Simulation summary

Nb2Mo2CN3 (P3m1), at 6 GPa
functional: DFT (PBEsol)
DOS within ~0.2 eV of E$_{F}$: 0.399 states/eV per atom

trigonal Pd1 Sn1 Ti6 (P-3, #147)
functional: r²SCAN+D3(BJ)
enthalpy of formation: -0.4 eV atom⁻¹

monoclinic Mo1 Pt2 S4 Te2 (C2/m, #12)
functional: PET-OMat-S (machine-learned potential)
enthalpy of formation: -0.2 eV atom⁻¹

PSF3 (Pmn21), at 8 GPa
functional: rev-vdW-DF2
average electron effective mass: 0.66 mₑ

cubic Au1 W3 (Pm-3n, #223)
functional: HSE06 hybrid DFT
enthalpy of formation: 0.4 eV atom⁻¹

trigonal Cs2 O6 Pt1 Te1 (P-3m1, #164)
functional: HSE06 hybrid DFT
calculated bandgap: 4.7 eV

W2SSeTe2 (P3m1)
functional: GW (G₀W₀@r²SCAN)
calculated bandgap: 0.8 eV

triclinic C$_{24}$H$_{10}$F$_{24}$N$_{10}$Ir$_{2}$ (P-1, #2)
functional: rVV10
remark: without LO-TO splitting
highest phonon wavenumber at q = 0 (without LO–TO splitting): 3224 cm⁻¹

Sn3Pb2Si3 (P3m1)
functional: mBEEF
calculated bandgap: 0.0 eV

4H-Ge (P63/mmc), +3% uniaxial strain along [0001]
functional: GFN1-xTB (tight binding)
E(ε) − E(0): 6.943 meV/atom
uniaxial stress (tension positive): 2.970 GPa

orthorhombic Co1 Ni1 Pt1 Si3 (Pmm2, #25), uniaxial strain ∥ [100]: -1.2%
functional: r2SCAN meta-GGA
longest center-to-vertex distance in the Si coordination polyhedron: 3.060 Å
average transverse strain: 0.557 %

monoclinic Au2 Cl1 F3 (C2, #5), under +1.8% shear between [001] and [010]
functional: HSE06+D3(BJ)
calculated E$_{g}$ (direct): 0.601 eV

orthorhombic Al1 Cd3 In2 (Cmmm, #65), (001) biaxial strain, ε = -2.4%
functional: r2SCAN meta-GGA
DOS within ~0.2 eV of E$_{F}$: 0.339 states/eV per atom
avg. in-plane stress (+ = tension): -2.013 GPa

hexagonal In5 Ni1 Y3 (P-62m, #189)
functional: r2SCAN meta-GGA
bulk modulus B: 74 GPa

hexagonal Ba1 Pd1 Sb1 (P6$_{3}$/mmc, #194)
functional: DFT (PBEsol)
average volume per atom: 29 A^3/atom

trigonal As1 Ga5 In1 P5 (P3m1, #156)
functional: PET-MAD-S 1.6 (machine-learned potential)
bulk modulus B: 73 GPa

CaSnCl4 (C2/m)
functional: HSE06 hybrid DFT
remark: doubtful
hole effective mass (harmonic mean over directions): 1.079 mₑ

tetragonal Pb1 S1 (I4/mmm, #139)
functional: DFT (PBEsol)
median optical transition energy: 2.741 eV

monoclinic Al1 In3 P2 Sb2 (Cm, #8)
functional: TASK
calculated E$_{g}$ (direct): 1.134 eV

tetragonal Au5 Ba2 P1 Sb2 (P-4m2, #115)
functional: vdW-DF3-opt2
remark: doubtful: it includes the strain energy of another functional's geometry
enthalpy of formation: -0.5 eV atom⁻¹

monoclinic Ca2 N2 Ni1 (C2/m, #12)
functional: PET-OMAD-S (machine-learned potential)
average volume per atom: 15 A^3/atom
experiment: Ca2 N2 Ni1 (I4/mmm): volume 15.56 Å³/atom (297 K, diffraction)

CoSnF6 (I4/m), spins ferromagnetic
functional: r2SCAN meta-GGA
remark: doubtful: the run may have ended in a false, metastable or unconverged electronic or spin state
enthalpy of formation: -2.5 eV atom⁻¹

tetragonal Co3 Fe2 Ir1 Ti6 (I4mm, #107)
functional: rev-vdW-DF2
DOS within ~0.4 eV of E$_{F}$: 0.952 states/eV per atom
spin polarization around the Fermi energy: 18.39 %
largest local magnetic moment (spin contribution): 0.983 Bohr magnetons

monoclinic Au8 Sn1 Zn2 (C2/m, #12)
functional: MACE-MPA-0 (machine-learned potential)
average volume per atom: 18 A^3/atom

L12 Fe$_{3}$Ge, (001) biaxial strain, ε = +3%
functional: DFT (PBEsol)
total magnetic moment per atom: 1.6 Bohr magnetons per atom
experiment: unstrained Fe3Ge (cubic, Pm-3m): saturation moment per atom 1.65 μB

CaMg5As4 (P-3m1)
functional: PET-MAD-S 1.6 (machine-learned potential)
polycrystalline shear modulus in the Voigt-Reuss-Hill approximation: 31.85 GPa
Hill Young's modulus E$_{H}$: 79.93 GPa
C$_{11}$: 107.3 GPa
C$_{12}$: 41.61 GPa
C$_{13}$: 24.93 GPa
C$_{33}$: 94.75 GPa

ZnTe (P6422)
functional: M05
calculated E$_{g}$ (direct): 1.929 eV
experiment: ZnTe (F-43m): band gap 2.26 eV

orthorhombic Cd2 La1 Rh1 (Cmcm, #63)
functional: TM
DOS within ~0.2 eV of E$_{F}$: 0.573 states/eV per atom

trigonal Ba1 Mo1 O6 W1 (P-31c, #163)
functional: HSE06 hybrid DFT
largest local magnetic moment (spin contribution): 1.640 Bohr magnetons

RuPd4NiSi3 (Amm2)
functional: HSE06 hybrid DFT
calculated bandgap: 0.0 eV

trigonal C1 Sc2 (P-3m1, #164), under 4 GPa
functional: PET-OMAD-S (machine-learned potential)
average volume per atom: 17 A^3/atom

FeCu12In3 (P4/mmm)
functional: MACE-MPA-0 (machine-learned potential)
C$_{44}$: 63.01 GPa
ν$_{VRH}$: 0.342
longitudinal wave speed c$_{L}$ in a polycrystal: 4.407 km s⁻¹
speed of sound (shear waves, polycrystal): 2.160 km s⁻¹
elastic-constant Debye temperature T$_{D}$: 300.8 K